DFT results

- K₂TlVSe₄ [I4̄2m, #121]: PET-OMat-S+D3(BJ) (machine-learned potential) elastic constant C11 40.97 GPa, elastic constant C12 10.08 GPa, elastic constant C13 9.87 GPa, elastic constant C33 55.64 GPa, elastic constant C44 -1.44 GPa
- germanium dioxide (GeO₂) [Pna2₁, #33]: r²SCAN (remark: doubtful: two programs disagree under PBEsol) volume 15.4 Å³/atom; vs observed: GeO2 (P42/mnm): volume 9.23 Å³/atom (diffraction)
- monoclinic zinc molybdate: DD-RSH-CAM calculated band gap 4.72 eV; vs observed: band gap 3.22 eV (wolframite)
- InNiSe₂ [P6̄m2, #187]: LDA calculated band gap 0.00 eV
- YSc₂InN₄ [Pmm2, #25], +2% (010) biaxial strain, out-of-plane dimension fixed: revTPSS calculated band gap 0.69 eV
- SrNiSn2Si [I4mm]: PET-OMat-S (machine-learned potential) elastic constant C44 33.18 GPa, Poisson's ratio (Hill average) 0.297, longitudinal speed of sound in a polycrystal 4.162 km/s, transverse speed of sound in a polycrystal 2.235 km/s, elastic Debye temperature 263.7 K
- Pt₂PdSn [Pmmm, #47], cell parameters taken from Pt₂PdAl: r²SCAN mean distance to the nearest neighbour 2.714 Å, mean distance from the Sn site to its 12 nearest neighbours 2.748 Å
- InGa₂P₃ [Cmc2₁, #36], (100)-plane biaxial strain: -2.4%: r²SCAN (remark: without LO-TO splitting) highest zone-center phonon frequency 405 cm-1
- hcp silver [P6₃/mmc, #194], (112̄0)-plane biaxial strain: -2%: PET-OMat-S (machine-learned potential) lowest optical phonon at the zone centre (negative if imaginary) 62.37 cm⁻¹
- Zr2Ni4ZnAl [P-3m1]: PBEsol formation energy -0.54 eV/atom
- MgCu2In [Fm-3m]: PET-OMAD-S (machine-learned potential) shear modulus (Hill average) 31.28 GPa, Young's modulus (Hill average) 83.92 GPa, elastic constant C11 100.8 GPa, elastic constant C12 81.88 GPa, elastic constant C44 65.55 GPa, Poisson's ratio (Hill average) 0.341
- NbIr₅ [Cmmm, #65]: r²SCAN (remark: without LO-TO splitting) highest zone-center phonon frequency 232 cm-1
- Al2TeSe4 [I4/m], -3% uniaxial strain along [110]: SOGGA static dielectric constant 17.7
- PdAg₃Zn₄ [P4/mmm, #123]: N12 density of states within about 0.2 eV of the Fermi level 0.289 states/eV per atom
- cubic sodium antimonide, -0.5% uniaxial strain parallel to [001]: LDA calculated smallest direct gap 0.582 eV; vs observed: unstrained Na3Sb (α, P63/mmc): band gap 1.1 eV
- beta-InSe [P63/mmc], +1% uniaxial strain along [1-100]: HSE06+D3 lattice constant a 4.055 Å, lattice constant c 17.18 Å, density 5.297 g/cm³, mean distance to the nearest neighbour 2.641 Å, shortest distance from In to its first shell of neighbours 2.641 Å, longest distance from In to its first shell of neighbours 2.790 Å; vs observed: unstrained InSe (hexagonal, P63/mmc): density 5.55 g/cm³; unstrained InSe (β, P63/mmc): a = 4, c = 16.62 Å (exfoliated flakes, X-ray diffraction)
- Ta3W2Ru [P4/mmm]: TPSS volume 16.4 Å³/atom
- SrRuP [P4/nmm, #129]: MACE-MPA-0 (machine-learned potential) lowest optical phonon at the zone centre (negative if imaginary) 82.33 cm⁻¹
- Y₂Ir₂In [Immm, #71], (100)-plane biaxial strain: -3%: optB88-vdW calculated band gap 0.00 eV
- LaIn₂HgSi [I4mm, #107]: PBEsol density of states within about 0.2 eV of the Fermi level 0.449 states/eV per atom, elastic constant C11 79.60 GPa, elastic constant C12 65.13 GPa, elastic constant C13 56.23 GPa, elastic constant C33 63.07 GPa, elastic constant C44 -1.30 GPa
- InGa₃Al₂P₆ [Pmm2, #25]: PET-OMAD-S (machine-learned potential) (remark: without LO-TO splitting) highest zone-center phonon frequency 437 cm-1
- Co₇Ga [Fm3̄m, #225]: PET-OMat-S (machine-learned potential) formation energy 0.00 eV/atom
- SrCa₂LaNi [P4/mmm, #123], (100)-plane biaxial strain: -1.5%: SevenNet-l3i5 (machine-learned potential) volume 36.0 Å³/atom
- ordered KGa₀.₅In₀.₅O₂ [P2/m, #10]: PBEsol volume 13.2 Å³/atom